DFT results

1. tantalum germanide (Ta5Ge3) (I4/mcm): BLYP volume per atom 17.5 Å³ per atom
2. double perovskite tricalcium tungstate: r2SCAN+rVV10 lattice constant a 5.508 Å, unit cell dimension b 5.799 Å, cell length c 9.651 Å, interaxial angle β 124.46 deg [expt.: a = 5.54, b = 5.79 Å (powder XRD, on the paper's own axes)]
3. intermetallic RuIn3 (P42/mnm): r2SCAN volume per atom 22.5 Å³ per atom
4. gallium tin sulfide (Ga4SnS7) (Pc): PBE0 volume per atom 23.8 Å³ per atom [expt.: volume 22.91 Å³/atom (293 K, diffraction)]
5. potassium disilicate (Cc): vdW-DF-cx lattice constant a 16.304 Å, unit cell dimension b 11.302 Å, cell length c 9.938 Å, interaxial angle β 115.75 deg
6. PtHg (P4/mmm): r2SCAN speed of sound for longitudinal waves 3.37 km/s, shear-wave speed 1.40 km/s, ΘD 180 K [expt.: PtHg (tetragonal, P4/mmm): Debye temperature 206 K (199Hg Mössbauer recoil-free fraction)]
7. vanadium(III) chloride (R-3): PBE lattice constant a 6.247 Å, cell length c 20.114 Å [expt.: a = 6.045 Å (FeCl3 type, X-ray powder diffraction)]
8. K2Mn(SO4)2·2H2O (P-1): PBEsol formation energy per atom -1.55 eV per atom [expt.: K2Mn(SO4)2(H2O)2 (phase not stated): formation enthalpy -743.7 kcal/mol (298 K)]
9. aluminum titanium nitride (AlTi4N3) (P63/mmc): vdW-DF2 shear modulus (isotropic average) 134 GPa, Young's modulus (isotropic average) 321 GPa, ν_iso 0.198, elastic tensor component C11 359 GPa, elastic tensor component C12 89.7 GPa, elastic tensor component C13 91.9 GPa [expt.: shear modulus 127 GPa (polycrystal, less than 1 vol% TiN), Young's modulus 310 GPa (polycrystal, under 1 vol% TiN), Poisson's ratio 0.22]
10. fluorite ceria: revPBE bulk modulus 164 GPa [expt.: bulk modulus 195 GPa (cubic fluorite, single crystal, high-pressure single-crystal XRD)]
11. zinc-blende AlP (F-43m): PBE bulk modulus 82 GPa [expt.: bulk modulus 95 GPa]
12. GdVO4 (I41/amd): vdW-DF-cx (remark: in its own antiferromagnetic order) total magnetic moment per atom 0.00 μB/atom
13. α-arsenic: BLYP (remark: it relaxed far from the starting structure) volume per atom 59.7 Å³ per atom [expt.: volume 21.33 Å³/atom (78 K, diffraction)]
14. CuMnO2 (C2/m): AM05 shear modulus (isotropic average) 40.3 GPa, Young's modulus (isotropic average) 108 GPa, ν_iso 0.345, elastic tensor component C11 106 GPa, elastic tensor component C12 57.5 GPa, elastic tensor component C13 83.2 GPa
15. Ni3Ti-type ZrPd3: LDA lattice constant a 5.556 Å, cell length c 9.128 Å [expt.: a = 5.612, c = 9.235 Å (diffraction)]
16. hexagonal lanthanum oxide: BLYP bulk modulus 107 GPa [expt.: bulk modulus 113 GPa (A-type hexagonal)]
17. chalcopyrite AgFeSe2 (I-42d): r2SCAN+rVV10 lattice constant a 5.900 Å, cell length c 10.847 Å
18. chromium aluminum carbide MAX phase: rVV10 spin moment per Cr atom 0.53 Bohr magnetons, spin moment per C atom 0.02 Bohr magnetons
19. antifluorite lithium telluride: SCAN lattice constant a 6.516 Å [expt.: a = 6.5 Å (fluorite, X-ray diffraction)]
20. L21 Ni2HfGa: revPBE+D3 formation energy per atom -0.59 eV per atom
21. sylvanite AgAuTe4: LDA, Reuss's bound, as under hydrostatic pressure bulk modulus 39 GPa [expt.: bulk modulus 41.1 GPa (low-pressure monoclinic P2/c, single crystal, 300 K, high-pressure XRD)]
22. cubic magnesium germanide, structure relaxed at the r²SCAN level: CAM-B3LYP calculated E_gap 2.96 eV [expt.: band gap 0.57 eV (0 K, indirect)]
23. defect stannite HgIn2Te4, geometry: r2SCAN-rVV10: LC-ωPBE calculated E_gap 5.37 eV [expt.: band gap 0.9 eV (defect stannite, single crystal, 300 K, direct, E perpendicular to c, electroreflectance)]
24. antifluorite magnesium plumbide: PET-OMat (a learned potential that was trained on PBE), at its own relaxed structure and not DFT's volume per atom 27.5 Å³ per atom [expt.: volume 26.62 Å³/atom (diffraction)]
25. AgPd(IO3)3 (P-1): vdW-DF-cx calculated minimum vertical gap between the valence and conduction bands 1.63 eV
26. YbTe (Fm-3m): LAK (remark: without LO-TO splitting) top zone-centre optical mode 107 1/cm [expt.: zone-centre TO phonon 98 cm⁻¹ (IR)]
27. InSb2S4Cl (C2/m), geometry: r2SCAN-rVV10: an optimally tuned hybrid with spin-orbit coupling calculated minimum vertical gap between the valence and conduction bands 2.20 eV [expt.: band gap 1.8 eV (UV-vis diffuse reflectance)]
28. FeB-type zirconium monosilicide: PBE0 formation energy per atom -1.04 eV per atom [expt.: formation enthalpy -0.802 eV/atom (FeB type, 298 K)]
29. AlO(OH) (Pmn21): RPBE, Reuss's bound, as under hydrostatic pressure bulk modulus 115 GPa [expt.: bulk modulus 162.9 GPa (single crystal, Brillouin scattering)]
30. europium iron garnet (Ia-3d): B3LYP bulk modulus 150 GPa [expt.: bulk modulus 155 GPa (garnet, single crystal, 298 K, from single-crystal stiffnesses)]
31. barium magnesium fluoride (Cmc21): B3LYP volume per atom 15.1 Å³ per atom [expt.: volume 14.50 Å³/atom (200 K, diffraction)]
32. C14 YOs2: r2SCAN lattice constant a 5.273 Å, cell length c 8.906 Å [expt.: a = 5.307, c = 8.786 Å (MgZn2 type (C14))]